DFT results

Crystal & Space group & Functional & Remark & Result & lab value \\
\hline
Cu3Au-type Cu$_3$Pt & - & B3LYP & - & a 3.778 angstrom & a = 3.682 Å (ordered Cu3Au type) \\
stolzite (WPbO$_4$) & - & hybrid DFT (HSE06) & - & a 5.494 angstrom; lattice parameter c 12.110 angstrom & a = 5.459, c = 12.042 Å (scheelite, single crystal, x-ray diffraction) \\
Lu5Si3 & P63/mcm & DFT (PBE) & - & a 8.214 angstrom; lattice parameter c 6.148 angstrom & a = 8.2, c = 6.142 Å (diffraction) \\
Ir$_2$S$_3$ & Pbcn & revPBE & - & a 8.567 angstrom; b-axis length 6.083 angstrom; lattice parameter c 6.216 angstrom & - \\
stephanite (Ag$_5$SbS$_4$) & - & DFT (LDA) & it relaxed far from the starting structure & a 7.562 angstrom; b-axis length 12.241 angstrom; lattice parameter c 8.187 angstrom & a = 7.84, b = 12.47, c = 8.54 Å (diffraction, on the paper's own axes) \\
MnGeAs$_2$ & I-42d & PBE0 & - & a 5.876 angstrom; lattice parameter c 11.077 angstrom & - \\
otavite (CdCO$_3$) & - & r2SCAN+D3 & - & a 4.941 angstrom; lattice parameter c 16.173 angstrom & a = 4.92, c = 16.298 Å (calcite type (otavite), 299 K, X-ray diffraction) \\
cubic PbCsCl$_3$ & - & rev-vdW-DF2 & - & a 5.656 angstrom & a = 5.599 Å (cubic perovskite, above 47 C) \\
B1 RbI & - & r2SCAN0 & - & a 7.385 angstrom & a = 7.32 Å (rocksalt) \\
L12 Pd$_3$La & Pm-3m & DFT (PBEsol) & - & a 4.151 angstrom & a = 4.234 Å (diffraction) \\
rutile GeO$_2$ & P4$_2$/mnm & RPBE & - & a 4.537 angstrom; lattice parameter c 2.915 angstrom & a = 4.396, c = 2.863 Å (tetragonal) \\
delta-YH2 & Fm-3m & r2SCANh & - & a 5.197 angstrom & a = 5.201 Å (295 K, X-ray diffraction) \\
K$_2$SiO$_3$ & P2$_1$/c & DFT (PBEsol) & - & a 6.244 angstrom; b-axis length 12.792 angstrom; lattice parameter c 15.686 angstrom; unit cell parameter beta 107.13 ° & - \\
spinel Ti$_2$LiO$_4$ & - & vdW-DF-cx & - & a 8.375 angstrom & a = 8.403 Å (normal spinel, powder x-ray diffraction) \\
Pt$_2$Si & I4/mmm & revPBE+D3 & - & a 3.921 angstrom; lattice parameter c 5.873 angstrom & a = 3.948, c = 5.963 Å (diffraction) \\
PbCrO4 & P21/c & r2SCANh & - & a 6.796 angstrom; b-axis length 7.424 angstrom; lattice parameter c 8.741 angstrom; unit cell parameter beta 127.18 ° & b = 7.406 Å (4.5 K, time-of-flight neutron powder diffraction, on the paper's own axes) \\